LDA gives KTaO3 (space group Pm-3m) a computed minimum direct band gap of 2.647 eV. In the lab, KTaO3 (Pm-3m) shows a smallest direct gap of 4.15 eV (295 K, spectroscopic ellipsometry).
AM05 predicts that GaAlP2 (space group Pmc21) has an electron effective mass of 0.31 m_0.